[DFT (PBEsol)] orthorhombic GeSi7C2 in Imm2, orthorhombic, 3 GPa: unit cell dimension a = 2.957 Å, cell length b = 20.29 Å, lattice constant c = 4.677 Å, ρ = 3.471 g/cc, average distance from each atom to its closest neighbor = 2.083 Å, d_min(C–first shell) = 1.851 Å
[PET-OMat-S+D3(BJ) (machine-learned potential)] monoclinic C26H16O2 in P21/c, monoclinic, 0.5 GPa: atomic volume = 9.4 Å³ per atom; vs experimental value: C26H16O2 (P21/c) at ambient pressure: volume 10.26 Å³/atom (296 K, diffraction)
[DFT (r2SCAN)] orthorhombic PdIn3 in Pmmn, orthorhombic, with the lattice vectors of PdSn3 (remark: doubtful: the k-mesh, or the interpolation on it, may be too coarse): density of electronic states g(E) within roughly 0.2 eV on either side of the Fermi level = 0.398 states/eV per atom
[DFT (PBEsol)] Na3CaYS4 in P-43m: lowest ω_opt(Γ) (< 0 if imaginary) = 65.07 cm^-1, average ε∞ = 3.984, zero-frequency electronic refractive index (directional average) = 1.996, ne − no = 0.000
[rVV10] triclinic C18H4F4N4Se4 in P-1, triclinic: E_f = -0.10 eV/atom
[SCAN] monoclinic BaSrCa2Zn4Ge4 in C2/m, monoclinic (remark: doubtful: it includes the strain energy of another functional's geometry): E_f = -0.58 eV/atom
[DFT (r2SCAN)] Na2AgAuTe2 in P-6m2: unit cell dimension a = 4.702 Å, lattice constant c = 8.331 Å, ρ = 6.308 g/cc, average distance from each atom to its closest neighbor = 2.950 Å
[hybrid DFT (HSE06)] Cs3MoO3H3 in R3, +2% uniaxial strain along [1-100] (remark: doubtful: the cells may differ in a second way, such as a distortion that only some of them made, so their differences needn't come from the stated change): computed direct gap Eg,dir = 4.131 eV